{"compound": "Hg2GeTe3Se", "space_group": "P-4", "method": "DFT-r2SCAN", "volume [Å³/atom]": 32}
{"compound": "Ti15S28", "space_group": "R32", "method": "r2SCAN+rVV10", "volume [Å³/atom]": 20}
{"compound": "strontium diazenide (SrN2)", "space_group": "I4/mmm", "method": "DFT-r2SCAN", "volume [Å³/atom]": 15}
{"compound": "Co3Ga2Ge2", "space_group": "R-3m", "method": "DFT-r2SCAN", "volume [Å³/atom]": 13}
{"compound": "Li4BaCa2Si2N6", "space_group": "C2/m", "method": "DFT-r2SCAN", "volume [Å³/atom]": 12}
{"compound": "2H-barium nickelate", "space_group": "P6_3/mmc", "method": "DFT-r2SCAN", "volume [Å³/atom]": 13, "measured": "volume 13.20 Å³/atom (diffraction)"}
{"compound": "RbSb", "space_group": "P2_1/c", "method": "r2SCAN+rVV10", "volume [Å³/atom]": 42, "measured": "volume 41.24 Å³/atom (293 K, diffraction)"}
{"compound": "Ca4SmAsS4", "space_group": "I4/m", "method": "DFT-r2SCAN", "volume [Å³/atom]": 24}